Compound & Space group & Case & Method & Remark & Result & experiment \\
\hline
SbFeO$_3$ & R3m & neutral antimony-on-iron antisite defect, calculated in a cell of 30 atoms & GGA-PBE & doubtful: the moment doesn't fit the electron count, so bands are partly filled on this k-mesh & calculated width of the largest electronic gap close to E$_F$ 0.614 eV; calculated gap between the highest occupied and lowest unoccupied levels 0.000 eV & - \\
ordered Sr$_{0.5}$Ba$_{0.5}$H$_2$ & P4/mmm & - & HSE & - & calculated width of the largest electronic gap close to E$_F$ 1.600 eV; calculated gap between the highest occupied and lowest unoccupied levels 1.600 eV & - \\
ordered Hf$_{0.75}$Zr$_{0.25}$O$_2$ & Amm2 & nitrogen-on-oxygen substitution (site 2 of 6), 1 in every 16 substituted & PBE0@PBE & - & calculated width of the largest electronic gap close to E$_F$ 3.429 eV; calculated gap between the highest occupied and lowest unoccupied levels 2.267 eV; total magnetization of the cell 1 Bohr magnetons; largest atomic spin magnetic moment 0.225 Bohr magnetons & - \\
NaCuO2 & C2/m & Zn substituting for Cu, 1 in 6 & PBE+D3(BJ) & - & calculated width of the largest electronic gap close to E$_F$ 0.320 eV; calculated gap between the highest occupied and lowest unoccupied levels 0.000 eV & - \\
Zr3TiO8 & I-42m & neutral O vacancy (3-fold site), 24-atom cell & PBE0 & - & calculated width of the largest electronic gap close to E$_F$ 3.065 eV; calculated gap between the highest occupied and lowest unoccupied levels 2.299 eV & - \\
ordered Ga$_{0.6}$Al$_{0.4}$P$_{0.6}$As$_{0.4}$ & Cm & magnesium-on-aluminum substitution (next to 2 As and 2 P), doped with 25% magnesium & r2SCAN+rVV10 & - & calculated width of the largest electronic gap close to E$_F$ 1.506 eV; calculated gap between the highest occupied and lowest unoccupied levels 0.000 eV & - \\
ordered W$_{0.5}$Mo$_{0.5}$Se$_2$ & P$\bar{6}$m2 & neutral selenium-site vacancy (next to 3 W), calculated in a cell of 24 atoms & PBE0 & - & calculated width of the largest electronic gap close to E$_F$ 1.799 eV; calculated gap between the highest occupied and lowest unoccupied levels 1.799 eV & W0.5Mo0.5Se2 (monolayer, P63/mmc): optical gap = 1.63 eV (monolayer, 12 K, photoluminescence) \\
GST124 & - & neutral tellurium-site vacancy (next to 3 Ge and 3 Sb) in a sheet, calculated in a cell of 28 atoms & PBE0@PBE & - & calculated width of the largest electronic gap close to E$_F$ 1.068 eV; calculated gap between the highest occupied and lowest unoccupied levels 1.068 eV & - \\
spinel ZnGa2O4 & Fd-3m & neutral O interstitial, 28-atom cell & GGA-PBE & - & calculated width of the largest electronic gap close to E$_F$ 1.325 eV; calculated gap between the highest occupied and lowest unoccupied levels 1.325 eV & - \\
InAlO$_3$ & R32 & lead-on-indium substitution, 1 in every 8 substituted & r2SCAN+rVV10 & - & calculated width of the largest electronic gap close to E$_F$ 1.265 eV; calculated gap between the highest occupied and lowest unoccupied levels 0.022 eV & - \\
SrIn$_2$As$_2$ & P6$_3$/mmc & phosphorus-on-arsenic substitution, 1 in every 12 substituted & GGA-PBEsol & doubtful: the k-points may have missed a band edge, or a crossing of bands & calculated width of the largest electronic gap close to E$_F$ 0.497 eV & - \\
ordered MgGe$_{0.5}$Si$_{0.5}$N$_2$ & Pc & neutral silicon-on-germanium antisite defect, calculated in a cell of 32 atoms & LAK & - & calculated width of the largest electronic gap close to E$_F$ 4.395 eV; calculated gap between the highest occupied and lowest unoccupied levels 4.395 eV & - \\
GaAl$_5$P$_6$ & P3m1 & neutral aluminum-site vacancy (site 3 of 5), calculated in a cell of 36 atoms & HSE03 & doubtful: the moment doesn't fit the electron count, so bands are partly filled on this k-mesh & calculated width of the largest electronic gap close to E$_F$ 1.361 eV; calculated gap between the highest occupied and lowest unoccupied levels 0.000 eV; total magnetization of the cell 2 Bohr magnetons; largest atomic spin magnetic moment 0.291 Bohr magnetons & - \\
Ge5SiN8 & R-3m & neutral N vacancy (next to 4 Ge), 28-atom cell & DFT-LDA & - & calculated width of the largest electronic gap close to E$_F$ 0.680 eV; calculated gap between the highest occupied and lowest unoccupied levels 0.000 eV & - \\
ordered WSe$_{1.25}$Te$_{0.75}$ & Pm & - & PBE0 & - & calculated width of the largest electronic gap close to E$_F$ 2.030 eV; calculated gap between the highest occupied and lowest unoccupied levels 2.030 eV & - \\
cubic strontium titanate & - & tantalum-on-titanium substitution, 1 in every 7 substituted & rev-vdW-DF2 & - & calculated width of the largest electronic gap close to E$_F$ 2.071 eV; calculated gap between the highest occupied and lowest unoccupied levels 0.000 eV & undoped SrTiO3 (cubic perovskite, Pm-3m): band gap = 3.25 eV \\
titanium trisulfide & P2$_1$/m & with -1% equibiaxial strain applied parallel to (001) & GFN1-xTB (tight binding) & - & calculated width of the largest electronic gap close to E$_F$ 0.595 eV; calculated gap between the highest occupied and lowest unoccupied levels 0.595 eV & TiS3 (P21/m): optical gap = 1.07 eV (at an unstated temperature, from the photocurrent's spectrum, on interconnected ribbons) \\
lanthanum yttrium oxide & P$\bar{3}$m1 & - & DFT-LDA & - & calculated width of the largest electronic gap close to E$_F$ 3.792 eV; calculated gap between the highest occupied and lowest unoccupied levels 3.792 eV & - \\
alpha-mercury sulfide & - & antimony-on-sulfur substitution, 1 in every 12 substituted & HSE & doubtful & calculated width of the largest electronic gap close to E$_F$ 0.854 eV & undoped HgS (red HgS, P3121): band gap = 2.1 eV \\
MgP$_2$Mo$_2$O$_{10}$ & P1 & neutral molybdenum-site vacancy (site 2 of 2), calculated in a cell of 30 atoms & GGA-PBE & - & calculated width of the largest electronic gap close to E$_F$ 1.417 eV; calculated gap between the highest occupied and lowest unoccupied levels 0.024 eV & - \\
InGaS$_3$ & Cm & cadmium-on-indium substitution (6-fold site), doped with 25% cadmium & HSE06@PBE & - & calculated width of the largest electronic gap close to E$_F$ 1.102 eV; calculated gap between the highest occupied and lowest unoccupied levels 1.102 eV; total magnetization of the cell 1 Bohr magnetons; largest atomic spin magnetic moment 0.301 Bohr magnetons & undoped InGaS3 (P61): band gap = 2.73 eV (imaging spectroscopic ellipsometry) \\
ordered Hf$_{1.5}$Zr$_{1.5}$N$_2$O$_3$ & Cm & vanadium-on-hafnium substitution (site 3 of 3), doped with 11.1% vanadium & DFT-LDA & doubtful & calculated width of the largest electronic gap close to E$_F$ 1.492 eV & - \\
Zn$_2$PBr & R3m & arsenic-on-phosphorus substitution, (0001) biaxial strain ε$_∥$ = +1% (ordered-cell indexing), 1 of 7 sublattice sites & vdW-DF & - & calculated width of the largest electronic gap close to E$_F$ 0.307 eV; calculated gap between the highest occupied and lowest unoccupied levels 0.307 eV & - \\
ordered AlP$_{0.75}$As$_{0.25}$ & R3m & germanium-on-aluminum substitution (site 3 of 4), 1 in every 16 substituted & PBE+D3(BJ) & doubtful & calculated width of the largest electronic gap close to E$_F$ 0.579 eV & - \\